DFT results

We ran PBEsol on Ag2FeCuP2O8 (space group P-4) and found that its calculated density is 4.748 g cm⁻³, its mean nearest-neighbour distance is 1.726 angstrom, its length of lattice vector a is 5.495 angstrom and its avg. NN distance at the P site (4 neighbors) is 1.555 angstrom.
When LaAl2 (space group Fd-3m) (on the lattice of GdAl2) is calculated with PBEsol, the density of states within about 0.2 eV of the Fermi energy is 0.596 states/eV per atom.
When ordered W1.5Mo1.5Pt (space group P-4m2) (-2.4% biaxial strain in the (001) plane) is calculated with PBEsol, the density of states within about 0.2 eV of the Fermi energy is 0.789 states/eV per atom, the strain-induced change in total energy is 18.38 meV/atom and the avg. in-plane stress (+ = tension) is -8.172 GPa.
We ran HSE06 on ordered Sc0.3In0.1Ga0.2Al0.4N (space group C2) and found that its mean atomic volume is 12.2 Å^3/atom.
When AuSnAs (space group C2) is calculated with SevenNet-0 (machine-learned potential) (remark: doubtful: it relaxed to a cell whose proportions differ from the given one's by over 8%), the mean atomic volume is 28.2 Å^3/atom.
When NbRuCoPt (space group Pmmm) (+3% biaxial strain in the (001) plane) is calculated with HSE06, the calculated electronic band gap is 0.00 eV.
We ran PBEsol+DMFT on NiAl (space group P2_13) and found that its largest screened d-shell local moment in the paramagnetic phase is 0.035 μ_B, its largest unscreened (instantaneous) d-shell local moment is 0.949 μ_B and its effective mass enhancement is 1.156.
Experiment gives PbSe (Fm-3m) a volume of 28.67 Å³/atom (298 K, diffraction). When PbSe (space group R3m) is calculated with PBEsol, the mean atomic volume is 34.1 Å^3/atom.
When V5Si (space group Cmmm) (-1% biaxial strain in the (001) plane) is calculated with PET-MAD-S 1.6 (machine-learned potential), the mean atomic volume is 13.0 Å^3/atom.
When cubic Laves phase ScNi2 (at 2.5 GPa) is calculated with LDA, the calculated electronic band gap is 0.00 eV.
We ran PBEsol on Sr2UCdO6 (space group Fm-3m) and found that its mean atomic volume is 15.3 Å^3/atom.
When Y4C3 (space group I-43d) is calculated with mTASK, the m_h* (harmonic average over directions) is 0.257 m_e.
When CaCuO2 (space group Cmmm) (+3% biaxial strain in the (010) plane, other dimensions held) is calculated with LDA, the density of states within about 0.2 eV of the Fermi energy is 0.270 states/eV per atom.
We ran HSEsol+SOC on Ba3S (space group Cmme) and found that its density of states within about 0.2 eV of the Fermi energy is 0.493 states/eV per atom.
When Pb2MgSbBi (space group Cmc2_1) is calculated with r2SCAN, the mean atomic volume is 32.3 Å^3/atom.
When HfZr2S5Te (space group P1) (P1 order with 56% unlike pairs) is calculated with r2SCAN+D3(BJ), the ΔE relative to the P1 ordered structure (67% unlike pairs) is 0.087 meV/atom.
When Sr3Li2Zn2Sb4 (space group P-3m1) is calculated with r2SCAN, the mean atomic volume is 27.7 Å^3/atom.
We ran r2SCAN on RaMgAsH (space group P3m1) and found that its elastic-constant Debye temperature T_D is 250.6 K.
We ran SevenNet-l3i5 (machine-learned potential) on Ni8Ge (space group I4/mmm) and found that its E_form is -0.12 eV/atom.
We ran PET-OMAD-S (machine-learned potential) on Ru3Pd3Al5In (space group Cmm2) and found that its incompressibility is 174 GPa.
We ran MS-PBEl on Fe3Pb (space group P63/mmc) and found that its density of states within about 0.2 eV of the Fermi energy is 0.643 states/eV per atom, its spin polarization around the Fermi energy is -32.49 % and its maximum local spin moment is 2.663 μ_B.
We ran HSE06 on CsLiCdSe2 (space group P2/c) and found that its total energy with respect to the I-4m2-ordered phase is 11.25 meV/atom.
When Li2ZnSiS2Te2 (space group C2) is calculated with r2SCAN, the photon energy at which the absorption coefficient reaches 10 μm⁻¹ is 3.055 eV, the reflectance R at λ = 589 nm is 21.32 %, the refractive index at 589 nm is 2.716, the imaginary refractive index (589 nm) is 0.001, the refractive index at 193 nm is 2.432 and the imaginary refractive index (193 nm) is 1.677.
When Ru2CoPt4Cu (space group P4/mmm) is calculated with PBEsol, the mean atomic volume is 13.7 Å^3/atom.
When ZrAgAl (space group P-62m) is calculated with PBEsol, the mean atomic volume is 18.3 Å^3/atom.
We ran PBEsol on tetragonal W5Si3 and found that its mean atomic volume is 14.2 Å^3/atom.
When Ga2CO (space group R-3m) is calculated with r2SCAN, the mean atomic volume is 11.0 Å^3/atom.
When YScRh2Te2 (space group P-4m2) is calculated with RPA@r2SCAN, the E_form is -1.16 eV/atom.
We ran MACE-MPA-0 (machine-learned potential) on BaAu2 (space group P6/mmm) and found that its Voigt–Reuss–Hill shear modulus is 15.77 GPa, its polycrystalline Young's modulus (Hill) is 42.12 GPa, its elastic tensor component C11 is 78.21 GPa, its elastic tensor component C12 is 53.93 GPa, its elastic tensor component C13 is 24.74 GPa and its elastic tensor component C33 is 47.76 GPa.
When Sn6H18F2N2Pd (space group C2/m) is calculated with r2SCAN+rVV10+SOC (remark: doubtful), the electron effective mass is 0.81 m_e.
We ran HSE06 on Na2TaVS4 (space group P-62m) and found that its calculated electronic band gap is 0.72 eV.
When C16H4F6P2O2 (space group P-1) is calculated with r2SCAN+rVV10, the mean atomic volume is 11.5 Å^3/atom.